{"formula": "cubic Lu2 Mg1 Se4", "sg": "Fd-3m, cubic", "xc": "PET-OMat-S (machine-learned potential)", "atomic volume [A^3/atom]": 27}
{"formula": "monoclinic Cd1 O8 W2 Zn1", "sg": "P2, monoclinic", "xc": "PBEsol", "atomic volume [A^3/atom]": 12}
{"formula": "tetragonal Ge1 Ni1 Pd1", "sg": "P4/nmm, tetragonal", "xc": "SevenNet-0 (machine-learned potential)", "atomic volume [A^3/atom]": 14}
{"formula": "orthorhombic Al2 Ga2 In1 Sb5", "sg": "Imm2, orthorhombic", "case": "at p = 2 GPa", "xc": "MACE-MPA-0 (machine-learned potential)", "atomic volume [A^3/atom]": 30}
{"formula": "cubic cadmium oxide", "sg": "Fm-3m, cubic", "xc": "PBEsol", "atomic volume [A^3/atom]": 13, "measured": "volume 12.94 Å³/atom (diffraction)"}
{"formula": "Ge3As4", "sg": "I-43d", "xc": "SevenNet-l3i5+D3(BJ) (machine-learned potential)", "atomic volume [A^3/atom]": 22}
{"formula": "WSiC2", "sg": "P3m1", "case": "+2.25% biaxial strain in the (0001) plane", "xc": "PBE", "atomic volume [A^3/atom]": 12}
{"formula": "orthorhombic Ag2 Nb3 S6 Te1", "sg": "Amm2, orthorhombic", "xc": "r2SCAN", "atomic volume [A^3/atom]": 20}